Calculated properties

We ran mBJ on Cd1 Mg1 O3 Zn1 in No. 156 and found that its me* is 0.40 m_0.
We ran r2SCAN on Ca2PtAuN in P4/mmm and found that its volume is 19.2 Å3/atom.
When Br1 Cd1 Cl2 Cs1 in No. 123 is calculated with r2SCAN, the static dielectric constant is 11.2.
When Hf1 Mo1 Si1 in No. 189 is calculated with AM05, the volume is 16.0 Å3/atom.
When TaZrB4 in P6/mmm is calculated with PET-OMAD-S (machine-learned potential), the G_Hill is 202.2 GPa, the aggregate Young's modulus Y (VRH) is 469.0 GPa, the C11 is 517.3 GPa, the C12 is 66.71 GPa, the C13 is 138.4 GPa and the C33 is 357.4 GPa.
When A15 trichromium silicide is calculated with r2SCAN, the volume is 11.2 Å3/atom. In experiments on it, the volume is 11.81 Å³/atom (diffraction).
When Al4 Ta1 Ti1 in No. 38 is calculated with SevenNet-l3i5 (machine-learned potential), the G_Hill is 40.23 GPa, the aggregate Young's modulus Y (VRH) is 109.1 GPa, the ν (Hill average) is 0.356, the polycrystalline longitudinal sound velocity is 5.562 km s⁻¹, the polycrystalline transverse sound velocity is 2.632 km s⁻¹ and the Debye temperature derived from elastic moduli is 349.6 K.
We ran PET-OMAD-S (machine-learned potential) on ordered In₂P₀.₅As₀.₅Bi in No. 111 and found that its bulk elastic modulus is 45 GPa.
When Ag2P in Fm-3m is calculated with r²SCAN-L, the volume is 18.9 Å3/atom.
When α-AgGaO2 in R-3m is calculated with evGW@r²SCAN, the theoretical band gap Eg is 2.36 eV. When it is measured, the band gap is 2.38 eV (α, delafossite).
When Ba2YTaO6 in C2/m is calculated with HSE06, the ρ is 7.090 g/cc, the average nearest-neighbor distance is 2.174 Å, the lattice parameter a is 10.32 Å, the lattice parameter b is 5.961 Å, the unit-cell parameter c is 5.978 Å and the conventional unit cell angle β is 125.3 deg.
When Au3 Mg4 Nb2 Pd3 in No. 139 is calculated with PET-OMat-S (machine-learned potential), the G_Hill is 44.79 GPa, the aggregate Young's modulus Y (VRH) is 118.2 GPa, the highest zone-center phonon frequency of the computed cell is 312.8 cm⁻¹, the ν (Hill average) is 0.320, the polycrystalline longitudinal sound velocity is 4.158 km s⁻¹ and the polycrystalline transverse sound velocity is 2.142 km s⁻¹.